Computed values

| compound | space group | case | experimental value | functional | result |
|---|---|---|---|---|---|
| half-Heusler hafnium nickel tin | F$\bar{4}$3m, cubic | - | - | DFT (r2SCAN) | magnetic moment per atom 0.0 μB/atom |
| TlBiO$_2$ | C2/c, monoclinic | - | - | DD-r2SCANH with spin-orbit coupling | calculated electronic band gap 2.2 eV |
| Pt$_2$AuCd | P2/m, monoclinic | (001) surface | - | DFT-PBE | surface energy per unit area 0.8 J/m² |
| beta-GaAlO$_3$ | - | (100) surface | - | DFT (r2SCAN) | ionization potential (IP) 7.1 eV |
| Si: the Si(001) surface with 1 C, 1 O and 2 H added, and 1 Si removed, structure 50f672 | - | - | - | Our DFT code (PBEsol) | energy referenced to the starting point -4.38 eV |
| ZrSnS$_3$ | Pnma, orthorhombic | - | density = 4.302 g/cm³ (orthorhombic, calculated from X-ray cell) | DFT-PBEsol | crystal density 4.40 g/cm³ |
| Pd$_{11}$Tl$_5$ | P4/mmm, tetragonal | - | - | DFT (r2SCAN) | magnetic moment per atom 0.0 μB/atom |
| BaCd2I6 | Cmmm | - | - | r2SCAN+rVV10 | formation enthalpy -1.1 eV atom⁻¹ |
| sodium-doped SnO with a dopant concentration of 10^17 cm⁻³, grown at 400 °C and anion share 1 | - | - | - | VASP (PBEsol with hybrid band edges) | decimal logarithm of the hole number density per cubic centimetre 17.00; acceptor ionisation energy 0.0606 eV; dopant supersaturation -0.175 eV |
| TlAsSe2 | P21 | - | TlAsSe2 (P21/c): volume = 27.29 Å³/atom (293 K, diffraction) | DFT (r2SCAN) | cell volume per atom 30 Å^3/atom |
| palladium(II) selenide (PdSe) | R$\bar{3}$m, rhombohedral | - | PdSe (P42/mbc): volume = 19.50 Å³/atom (153 K, diffraction) | r2SCAN+rVV10 | cell volume per atom 19 Å^3/atom |
| cubic perovskite KPaO$_3$ | - | (210) surface | - | r2SCAN+rVV10 | surface energy per unit area 1.3 J/m² |
| Ir$_2$BeSi | Fm$\bar{3}$m, cubic | - | - | DFT-PBE | formation enthalpy -0.6 eV atom⁻¹ |
| Al(CN)$_3$ | Fm$\bar{3}$m, cubic | - | - | r2SCAN+rVV10 | formation enthalpy 0.0 eV atom⁻¹ |
| α-strontium pyrovanadate | P$\bar{1}$, triclinic | - | band gap = 2.97 eV (powder, UV-visible absorption edge) | hybrid DFT (HSE06) | calculated E$_g$^dir 5.09 eV |
| diamond C(111) surface with 2/3 ML H and 1/3 ML NH$_2$ at a strain of +3% | - | - | - | DFT-PBEsol | grafting energy 0.316 eV per site |